First-principles data

At the r2SCAN level, cubic Laves phase HoIr2 shows a lattice constant a of 7.510 Å. In the lab, it shows a = 7.49 Å (diffraction).

At the vdW-DF-cx level, bcc lithium shows a lattice constant a of 3.482 Å. In experiments on it, a = 3.509 Å (bcc, 293 K).

According to vdW-DF3-opt2, cesium metavanadate (Pbcm, orthorhombic) has a lattice constant a of 5.388 Å, a unit-cell parameter b of 12.116 Å and a length of lattice vector c of 5.787 Å. Experiment gives CsVO3 (Pbcm) a = 5.393, b = 12.249, c = 5.786 Å (diffraction, on the paper's own axes).

At the vdW-DF3-opt2 level, rock-salt titanium carbide (Fm-3m, cubic) shows a lattice constant a of 4.312 Å. As measured, it has a = 4.32 Å.